First-principles data

[vdW-DF-C09] Pd3Zn2Al in Cmmm, orthorhombic: calculated band gap E_g = 0.00 eV
[hybrid DFT (HSE06)] Zn3Ga5 in R-3m, rhombohedral: density of states within about 0.2 eV of the Fermi energy = 0.242 states/eV per atom
[DFT (r2SCAN)] Li2SiS3 in Cc: volume per atom = 19.5 Å³ per atom
[DFT (PBEsol)] HfNb3C2P2 in P3m1, trigonal: elastic stiffness c33 = 410.1 GPa, elastic stiffness c44 = 206.3 GPa, isotropic Poisson ratio (VRH) = 0.231, longitudinal wave velocity of the polycrystalline aggregate = 7.227 km/s, v_t (polycrystal) = 4.272 km/s, θ_D from the mean sound velocity = 589.9 K
[vdW-DF2] Ti2Ge in I4/mcm, tetragonal: enthalpy of formation = -0.35 eV atom⁻¹
[hybrid DFT (HSE06)] W2NbC2Si in Cm, monoclinic: density of states within about 0.2 eV of the Fermi energy = 0.401 states/eV per atom
[DFT (PBEsol)] ScCu4In in F-43m (remark: without LO-TO splitting): highest Γ-point phonon frequency = 314 cm-1
[hybrid DFT (HSE06)] Hf2GaBi3 in P-4m2, tetragonal, under 3 GPa: density of states within about 0.2 eV of the Fermi energy = 0.310 states/eV per atom
[non-SCC DFTB (tight binding)] silica in I-42d, tetragonal, uniaxially strained by +2% along [110]: volume per atom = 14.4 Å³ per atom [measured: unstrained SiO2 (P3221): volume = 12.55 Å³/atom (diffraction)]
[DFT (r2SCAN)] mercury titanate in R-3, rhombohedral: enthalpy of formation = -2.11 eV atom⁻¹
[DFT (PBEsol)] CdHgBi2As2 in Pm: density of states within about 0.4 eV of the Fermi energy = 0.388 states/eV per atom, largest normal-mode wavenumber at the simulation cell's Brillouin-zone center = 156.7 cm-1, alloy formation enthalpy from the P3m1 parent compounds HgBiAs and CdBiAs = 1.304 meV per atom
[DFT-LDA] alpha-sodium borohydride in F-43m, cubic: calculated band gap E_g = 6.21 eV